LiNbOsSn (F-43m, cubic) was studied in N12 (remark: without LO-TO splitting), where its highest phonon wavenumber at q = 0 (without LO–TO splitting) equals 437 cm-1.

NbWHfC3 (P3m1, trigonal) was studied in r²SCAN (remark: without LO-TO splitting), where its highest phonon wavenumber at q = 0 (without LO–TO splitting) equals 742 cm-1.

Cr5Cu (Cmmm, orthorhombic) was studied in HSE (remark: without LO-TO splitting), where its highest phonon wavenumber at q = 0 (without LO–TO splitting) equals 366 cm-1.

CdHg5S4Te2 (P3m1) was studied in Stillinger-Weber (force field) (remark: without LO-TO splitting), where its highest phonon wavenumber at q = 0 (without LO–TO splitting) equals 356 cm-1.

Within GFN1-xTB (tight binding), Ga4NP2As (Cm, monoclinic) (remark: without LO-TO splitting) is found to have a highest phonon wavenumber at q = 0 (without LO–TO splitting) of 386 cm-1.

Within PET-OMAD-S (machine-learned potential), Zn2CdHgS3Se (Pm, monoclinic) (+2.4% biaxial strain in the (001) plane) (remark: without LO-TO splitting) is found to have a highest phonon wavenumber at q = 0 (without LO–TO splitting) of 300 cm-1.

Within LC-ωPBE, Sr2ScTaO6 (R-3, rhombohedral) (remark: without LO-TO splitting) is found to have a highest phonon wavenumber at q = 0 (without LO–TO splitting) of 873 cm-1.

Within r2SCAN+rVV10, AlAs (aluminum arsenide) (P4/nmm, tetragonal) (remark: without LO-TO splitting) is found to have a highest phonon wavenumber at q = 0 (without LO–TO splitting) of 394 cm-1. In experiments on AlAs (zinc blende, F-43m), the highest zone-centre phonon is 363 cm⁻¹ (Raman).

Within r²SCAN, Be2Sn2P3As (C2, monoclinic) (remark: without LO-TO splitting) is found to have a highest phonon wavenumber at q = 0 (without LO–TO splitting) of 563 cm-1.

Within SevenNet-l3i5 (machine-learned potential), GaSi5 (P-6m2) (remark: without LO-TO splitting) is found to have a highest phonon wavenumber at q = 0 (without LO–TO splitting) of 344 cm-1.

MnCo2Al (Fm-3m) (+1.2% biaxial strain in the (111) plane) was studied in GGA-PBEsol (remark: without LO-TO splitting), where its highest phonon wavenumber at q = 0 (without LO–TO splitting) equals 360 cm-1.

Within MACE-MPA-0 (machine-learned potential), Cu2ZnPbSe4 (I-42m, tetragonal) (remark: without LO-TO splitting) is found to have a highest phonon wavenumber at q = 0 (without LO–TO splitting) of 196 cm-1.

Within r²SCAN, Ca2MgCrO6 (I4/m, tetragonal) (remark: without LO-TO splitting) is found to have a highest phonon wavenumber at q = 0 (without LO–TO splitting) of 794 cm-1.

Sc2PbSnO6 (R3) (+2% biaxial strain in the (0001) plane) was studied in SevenNet-l3i5 (machine-learned potential) (remark: without LO-TO splitting), where its highest phonon wavenumber at q = 0 (without LO–TO splitting) equals 601 cm-1.

Within GGA-PBEsol, NiAs-type niobium monosulfide (+2% uniaxial strain along [1-100]) (remark: without LO-TO splitting) is found to have a highest phonon wavenumber at q = 0 (without LO–TO splitting) of 394 cm-1.

Sc2IrPd (P4/mmm, tetragonal) was studied in HSE (remark: doubtful: differences from other cells or methods may come from unequal k-meshes, smearings or other settings; without LO-TO splitting), where its highest phonon wavenumber at q = 0 (without LO–TO splitting) equals 315 cm-1.

Within MACE-MPA-0 (machine-learned potential), alpha-V2O5 (Pmmn) (+4.5% uniaxial strain along [010]) (remark: doubtful: it relaxed to a cell whose proportions differ from the given one's by over 8%; without LO-TO splitting) is found to have a highest phonon wavenumber at q = 0 (without LO–TO splitting) of 1010 cm-1. Experiment gives unstrained V2O5 (Pmmn) a highest zone-centre phonon of 992 cm⁻¹ (Raman spectroscopy).

CuPd2Sn (Fm-3m, cubic) was studied in GGA-PBEsol (remark: without LO-TO splitting), where its highest phonon wavenumber at q = 0 (without LO–TO splitting) equals 183 cm-1.

Within MACE-MPA-0 (machine-learned potential), Ta3In (Pm-3n, cubic) (at 6 GPa) (remark: without LO-TO splitting) is found to have a highest phonon wavenumber at q = 0 (without LO–TO splitting) of 87 cm-1.

Within HSE, HfCu3 (Pm-3m, cubic) (on the lattice of VCu3) (remark: without LO-TO splitting) is found to have a highest phonon wavenumber at q = 0 (without LO–TO splitting) of 216 cm-1.

ordered Mg0.8Cd0.2O (C2/m, monoclinic) was studied in r²SCAN (remark: without LO-TO splitting), where its highest phonon wavenumber at q = 0 (without LO–TO splitting) equals 600 cm-1.

Within r2SCAN+D4, Rb4AuI3 (Cmmm) (remark: without LO-TO splitting) is found to have a highest phonon wavenumber at q = 0 (without LO–TO splitting) of 92 cm-1.

Within WC, NiZnTe (F-43m, cubic) (remark: without LO-TO splitting) is found to have a highest phonon wavenumber at q = 0 (without LO–TO splitting) of 169 cm-1.

Ru2Cu2Zn3Cd (Fmmm) (+2% biaxial strain in the (001) plane) was studied in r²SCAN (remark: without LO-TO splitting), where its highest phonon wavenumber at q = 0 (without LO–TO splitting) equals 279 cm-1.